Simulation summary

Task: estimate the r²SCAN result for KSr2O6I (R-3) (+0.75% biaxial strain in the (11-20) plane) (remark: without LO-TO splitting).
Answer: highest phonon wavenumber at q = 0 (without LO–TO splitting) 711 cm⁻¹

Task: estimate the PBEsol result for Li2O3Si (Cc) (remark: without LO-TO splitting).
Answer: highest phonon wavenumber at q = 0 (without LO–TO splitting) 1005 cm⁻¹

Experimentally, BaO (Fm-3m) has a highest zone-centre phonon of 146 cm⁻¹ (infrared TO mode).
Q: What does LDA give for rock salt BaO (remark: without LO-TO splitting)?
A: The highest phonon wavenumber at q = 0 (without LO–TO splitting) is 87 cm⁻¹.

Q: What does PET-OMat-S (machine-learned potential) give for ZrTa3Si2 (zirconium tantalum silicide) (Fmm2) (remark: without LO-TO splitting)?
A: The highest phonon wavenumber at q = 0 (without LO–TO splitting) is 400 cm⁻¹.